Calculated properties

Crystal	Space group	System	lab value	Functional	Remark	Result
CuAu-ordered CuInS2	P-4m2	+1.6% biaxial strain in the (001) plane	unstrained CuInS2 (I-42d): volume 21.20 Å³/atom (diffraction)	r2SCAN+D3(BJ)	-	atomic volume 21.1 Å^3/atom
CuV2O6	P-1	-0.8% biaxial strain in the (001) plane	-	r²SCAN	-	net magnetic moment μ 0.11 μ_B/atom
Pd3Co2AgIn2	R3m	-	-	PBEsol	-	net magnetic moment μ 0.42 μ_B/atom
ZnGeF₆	P3̄1c	-	-	r²SCAN	-	photon energy at which the absorption coefficient reaches 10 μm⁻¹ 6.647 eV; reflectance at 589 nm 3.788 %; index of refraction n for 589 nm light 1.483; extinction coefficient k at 589 nm 0.000; index of refraction n for 193 nm light 1.700; extinction coefficient k at 193 nm 0.115
As4Te3	R-3m	-	-	HSE06	-	electronic DOS in a window of about ±0.2 eV centered on the Fermi energy 0.081 states/eV per atom
AlBNP	C2/m	at 5 GPa	-	r2SCAN+rVV10	-	atomic volume 12.2 Å^3/atom
PbHg₃Te₄	R3m	-	-	HSE06	-	theoretical E_gap 0.62 eV
K2PbCd2Te4	C2/m	-2% uniaxial strain along [100]	-	HSE06	-	atomic volume 35.7 Å^3/atom
Nb₃NiO₈	Cm	-	-	PBEsol	-	longitudinal wave velocity of the polycrystalline aggregate 6.740 km/s; isotropic aggregate VS 3.299 km/s; Debye temperature from elastic constants 470.4 K
FeRu3	Pmm2	-	-	HSE03	-	theoretical E_gap 0.00 eV
CsCrS2O8	P-3	-	-	HSE06	doubtful	me* 6.56 mₑ
C₈H₂₄N₆NiO₄	P1̄	-	-	LDA+U	doubtful	me* 6.83 mₑ
Dy₃Ag₃Si₂Ge	P6̄2m	-	-	PBEsol	-	atomic volume 19.7 Å^3/atom
ordered CuGa₀.₅Al₀.₅S₂	I4̄	-3% axial strain in the [110] direction	-	HSE06	-	c lattice constant 10.68 Å; ρ 3.942 g/cm^3; nearest-neighbor distance averaged over all atoms 2.273 Å; d_min(S–first shell) 2.253 Å; largest S–ligand distance in the first coordination shell 2.321 Å; strain averaged over the two transverse directions 0.786 %
CsCl-type YPd	-	-	-	MEAM (force field)	-	polycrystalline shear modulus in the Voigt-Reuss-Hill approximation 45.08 GPa; E_VRH 118.6 GPa; relative energy E_rel (reference: Cmcm structure) -219.8 meV atom⁻¹; νH 0.316; longitudinal wave velocity of the polycrystalline aggregate 4.647 km/s; isotropic aggregate VS 2.412 km/s
MgPd₅Cd₂	I4/mmm	-	-	MS1	-	electronic DOS in a window of about ±0.2 eV centered on the Fermi energy 0.227 states/eV per atom
C15 LuNi₂	-	-	-	SevenNet-l3i5 (machine-learned potential)	-	wavenumber of the lowest-lying optical phonon at the Brillouin zone centre (negative if imaginary) 108.2 cm-1
LiAg2PSe4	I-4	-	-	SOGGA	-	ΔEf -0.25 eV/atom
Mg₃PdAu₅Zn₃	Imm2	+1.5% uniaxial deformation along [100], cell otherwise fixed	-	r²SCAN	-	electronic DOS in a window of about ±0.4 eV centered on the Fermi energy 0.251 states/eV per atom; energy relative to the unstrained structure 2.023 meV atom⁻¹; σ_uniaxial (tensile > 0) 2.490 GPa
ZrAu4	I4/m	+1% biaxial strain in the (001) plane	-	r2SCAN+SOC	-	electronic DOS in a window of about ±0.2 eV centered on the Fermi energy 0.343 states/eV per atom; energy relative to the unstrained structure 0.947 meV atom⁻¹; ⟨σ∥⟩ (tension positive) 0.878 GPa
Ta₄Ir₅P₅	I4̄	P = 2 GPa	-	HSE06	-	theoretical E_gap 1.68 eV
Sc₂MnPt₉	I4/mmm	ordered I4/mmm structure with 56% unlike-atom pairs	-	PET-OMat-S (machine-learned potential)	-	ΔEf -0.81 eV/atom
ordered Hf₀.₅Ti₀.₅Pd₂	Pmma	-	-	PET-OMat-S (machine-learned potential)	doubtful: it relaxed to a cell whose proportions differ from the given one's by over 8%	isotropic aggregate VS 1.845 km/s; Debye temperature from elastic constants 244.5 K
TaW₆Ti	P4/mmm	-	-	r²SCAN	-	ρ 17.25 g/cm^3; nearest-neighbor distance averaged over all atoms 2.748 Å; a 4.490 Å; c lattice constant 6.360 Å; mean bond length between the Ti site and its 8 nearest neighbours 2.746 Å